Calculated properties

Calculations on hexagonal gold monoselenide (AuSe) [P6_3mc] with r²SCAN+rVV10 yield a density of states within about 0.2 eV of the Fermi level of 0.696 states/eV per atom. With HSE06@PBE, we obtain for orthorhombic BaPbZr2O6 [Pmm2] (-1% biaxial strain in the (001) plane) a calculated smallest direct gap of 5.152 eV. With r2SCAN, we obtain for Mg2Zn3O5 [Imm2] (-0.5% biaxial strain in the (001) plane) a longest distance from Mg to its first shell of neighbours of 1.968 Å and a strain normal to the (001) plane of 0.745 %. Calculations on L21 TiAlRu2 with MACE-MPA-0 (machine-learned potential) (remark: without LO-TO splitting) yield a top optical phonon of 318 cm⁻¹. With PET-OMAD-S (machine-learned potential), we obtain for NaAg2SbS4 [I-42m] an elastic constant C44 of 11.24 GPa, a Poisson's ratio (Hill average) of 0.404, a longitudinal speed of sound in a polycrystal of 3.487 km/s, a transverse speed of sound in a polycrystal of 1.401 km/s and an elastic Debye temperature of 162.7 K. With PBEsol, we obtain for ZrNbO4 [P-4m2] (+0.75% biaxial strain in the (001) plane) a volume of 10.8 Å³ per atom. Calculations on rhombohedral zinc germanium nitride (ZnGeN2) [R3m] (+1.6% biaxial strain in the (0001) plane) with PW91 yield an energy relative to the unstrained cell of 6.122 meV/atom and a mean in-plane stress, positive in tension of 4.930 GPa. With r²SCAN+D3(BJ), we obtain for monoclinic selenium [P2_1/c] a volume of 30.5 Å³ per atom. Experiment gives it a volume of 30.28 Å³/atom (diffraction). With PBEsol, we obtain for TaIrO4 [P21/c] an energy of formation of -1.79 eV per atom. Calculations on CuIn4 [I4/mmm] (+1% uniaxial strain along [001]) with PET-MAD-S 1.6 (machine-learned potential) (remark: doubtful: it relaxed to a cell whose proportions differ from the given one's by over 8%) yield an energy relative to the unstrained cell of 0.112 meV/atom and a uniaxial stress, positive in tension of 0.206 GPa. With HSE06+D3(BJ)-ATM, we obtain for orthorhombic Ba2CaTi3O9 [Cmmm] (+1.2% shear strain between [001] and [100]) a calculated band gap of 3.27 eV. Calculations on orthorhombic NbW4 [Fmmm] (-2% uniaxial strain along [010]) with PET-OMat-S (machine-learned potential) yield a volume of 16.4 Å³ per atom. Calculations on monoclinic ordered Zr0.5Ti0.5Si [P2_1/m] with r2SCAN (remark: doubtful: it includes the strain energy of another functional's geometry) yield an energy of formation of -0.85 eV per atom. Calculations on Mg3Zn2O5 [R-3m] with PBE yield an energy of formation of -2.12 eV per atom. With PBE, we obtain for tetragonal GeSc2Se4 [I-4m2] a density of 4.783 g/cm³, a mean distance to the nearest neighbour of 2.688 Å, a lattice constant a of 5.508 Å, a lattice constant c of 10.95 Å and a mean distance from the Sc site to its 6 nearest neighbours of 2.729 Å. With MACE-MPA-0 (machine-learned potential), we obtain for monoclinic InGaNAs [Pm] a lowest optical phonon at the zone centre (negative if imaginary) of 42.17 cm⁻¹. Calculations on ZnAl2P2I2 [C2] with PBEsol yield a calculated smallest direct gap of 1.497 eV. With r²SCAN+rVV10, we obtain for trigonal SbVSe4 [P3m1] a net moment of 0.19 μB per atom. Calculations on cubic Ge5C3 [P-43m] with LDA yield an energy of formation of 0.61 eV per atom. With SevenNet-l3i5 (machine-learned potential), we obtain for monoclinic Ba2BiTaO6 [C2/m] an energy relative to the R-3 structure of -0.15 meV/atom. Calculations on orthorhombic FeCoNi2 [Pmma] with PBE yield a density of states within about 0.2 eV of the Fermi level of 0.688 states/eV per atom, a spin polarisation near the Fermi level of -52.14 % and a largest spin moment on one atom of 2.711 μB. Calculations on hexagonal titanium aluminide (TiAl) [P-6m2] (+1.6% biaxial strain in the (11-20) plane) with r2SCAN yield a volume of 16.7 Å³ per atom. With PBEsol+D3, we obtain for MgCdZn2O4 [Amm2] (+2.4% biaxial strain in the (001) plane) a hole mass (harmonic mean over directions) of 0.506 m_e, an energy relative to the unstrained cell of 8.151 meV/atom and a mean in-plane stress, positive in tension of 4.074 GPa. Calculations on cubic Laves phase lanthanum dialuminide [Fd-3m] with PW91 yield an energy of formation of -0.49 eV per atom. Experiment gives LaAl2 (Fd-3m) a formation enthalpy of -36 kcal/mol (298 K).